DFT results

| formula | space group | system | method | remark | result | expt. |
|---|---|---|---|---|---|---|
| Mg3Al2N4 | C2/c | +1.2% [100] uniaxial strain | r2SCAN | - | V/N 10.8 Å3/atom | - |
| CuO | P42/mmc | -1% uniaxial strain along [100] | PBEsol | - | V/N 10.7 Å3/atom | unstrained CuO (C2/c): volume = 10.13 Å³/atom (diffraction) |
| TiTaSiGe | Pmmm | - | PBEsol | - | density of states N(E) averaged over approximately E_F ± 0.2 eV 0.492 states/eV per atom | - |
| cubic BaZrO3 | Pm-3m | - | HSEsol | - | computed E_g^dir 4.928 eV | smallest direct gap = 4.86 eV (cubic perovskite, UV-visible transmittance) |
| Hf3WO8 | Pmmm | under biaxial strain of +3% in the (001) plane, other dimensions fixed | CHGNet 0.3.0 (machine-learned potential) | - | strain energy E_s 29.33 meV/atom; mean in-plane normal stress in the tension-positive convention 13.87 GPa | - |
| Ge2Si | C2/m | +1% equibiaxial strain in (010) | Tersoff (force field) | - | strain energy E_s 2.465 meV/atom; mean in-plane normal stress in the tension-positive convention 1.781 GPa | - |
| violarite (FeNi2S4) | Fd-3m | +0.75% biaxial strain in the (111) plane | CHGNet 0.3.0 (machine-learned potential) | - | V/N 14.8 Å3/atom | unstrained FeNi2S4 (Fd-3m): volume = 15.14 Å³/atom (diffraction) |
| Cd6TeS3Se2 | Cm | +0.5% biaxial strain in the (001) plane | r2SCAN | - | longest S bond length in the first coordination shell 2.592 Å; perpendicular strain ε_⊥ along the (001) normal -0.608 % | - |
| ordered InSe0.5S0.5 | P-6m2 | P-6m2 site ordering, fraction of unlike pairs = 0% | PBEsol0 | doubtful: it includes the strain energy of another functional's geometry | E − E(P-6m2 order, 33% unlike pairs) -0.587 meV/atom | - |
| TaNbV2O10 | Amm2 | - | PW91 | - | direction-averaged hole mass m_h (harmonic mean) 1.771 m_0 | - |
| Hf2TaNbC4 | C2/m | +2.25% shear strain between [010] and [100] | MACE-MPA-0 (machine-learned potential) | - | strain energy E_s 4.153 meV/atom; tangential stress 5.001 GPa | - |
| Li2AgH3 | C2/m | - | PBE | - | mass per unit volume 3.805 g/cc; mean nearest-neighbour distance 2.060 Å; unit-cell edge length a 5.123 Å; b-axis lattice constant 8.839 Å; c-axis lattice parameter 5.110 Å; β (conventional cell) 109.7 deg | - |
| TaSi4C5 | R3m | - | PET-OMAD-S (machine-learned potential) | without LO-TO splitting | highest-frequency Γ mode without LO–TO splitting 844 1/cm | - |
| ordered Zr0.5Ti0.5O2 | C2/m | +0.75% equibiaxial strain in (010) | PET-OMat-S (machine-learned potential) | - | V/N 13.8 Å3/atom | - |
| KBiSn2O6 | Amm2 | - | SevenNet-l3i5 (machine-learned potential) | - | arithmetic mean of the Voigt and Reuss shear moduli 66.82 GPa; Young's modulus E in the Hill approximation 167.8 GPa | - |
| Ta | Im-3m | +4.5% biaxial strain in the (110) plane, other dimensions held | r2SCAN | - | mean nearest-neighbour distance 2.909 Å; shortest Ta–neighbor distance in the first coordination shell 2.909 Å; longest Ta bond length in the first coordination shell 2.994 Å | - |
| ordered In0.2Ga0.4Al0.4P | R3m | - | PET-MAD-S 1.6 (machine-learned potential) | - | arithmetic mean of the Voigt and Reuss shear moduli 43.61 GPa; Young's modulus E in the Hill approximation 109.8 GPa; C11 140.8 GPa; C12 46.30 GPa; C13 37.68 GPa; C33 159.1 GPa | - |
| rhombohedral Ni3Se2 | R32 | -0.5% equibiaxial strain in (0001) | PBE | - | density of states N(E) averaged over approximately E_F ± 0.2 eV 0.440 states/eV per atom; strain energy E_s 0.648 meV/atom; mean in-plane normal stress in the tension-positive convention -1.197 GPa | - |
| CaMg2Sb2 | P-3m1 | +2.4% [1-100] uniaxial strain | GLLB-SC | doubtful: the result may have an error that comes from the set-up or the analysis | average electron effective mass 0.32 m_0 | - |
| NaBiSe2 | R-3m | - | HSE06@PBE | - | computed VBM–CBM gap 1.69 eV | - |
| zinc-blende AlP | - | - | GW (G0W0@PBE) | - | computed E_g^dir 4.203 eV | smallest direct gap = 3.6 eV (298 K) |
| 3R-AgInO2 | - | - | GLLB-SC | - | computed E_g^dir 2.062 eV | smallest direct gap = 3.0 eV (3-layer polytype, powder, diffuse reflectance) |
| Si2CN4 | Aea2 | -2.4% equibiaxial strain in (001) | PW91 | - | V/N 12.9 Å3/atom | - |
| PbMnI4 | R-3m | - | PET-OMat-S+D3(BJ) (machine-learned potential) | - | V/N 36.4 Å3/atom | - |
| HfZr3C3N | R3m | +1.6% equibiaxial strain in (11-20) | PBEsol | - | unit-cell edge length a 3.309 Å; c-axis lattice parameter 32.55 Å; mass per unit volume 8.205 g/cc; mean nearest-neighbour distance 2.297 Å; shortest N–neighbor distance in the first coordination shell 2.317 Å; longest N bond length in the first coordination shell 2.393 Å | - |
| ordered Si0.5Ge0.5NF | Cmmm | at a pressure of 4.5 GPa | r2SCAN+D3(BJ) | - | computed VBM–CBM gap 1.90 eV | - |
| Sc2AlN3 | Immm | - | LDA | - | lowest optical-branch frequency at the BZ center (negative for an imaginary mode) 145.2 1/cm | - |
| AlNbCSi | R3m | - | optB88-vdW | - | density of states N(E) averaged over approximately E_F ± 0.2 eV 0.297 states/eV per atom; average electron speed at the Fermi level 5.656 10⁵ m/s | - |
| SnNbS2Se2 | P3m1 | - | r2SCAN+rVV10 | - | density of states N(E) averaged over approximately E_F ± 0.2 eV 0.392 states/eV per atom | - |
| Zr2Ti2CrN5 | Immm | - | WC | - | magnetic moment per atom 0.26 μB/atom | - |
| Zr3CN | R-3 | -3% biaxial strain in the (0001) plane | PET-OMat-S (machine-learned potential) | - | V/N 14.4 Å3/atom | - |
| Y2PF3 | Cmmm | at a pressure of 6 GPa | rVV10 | - | average electron effective mass 0.78 m_0 | - |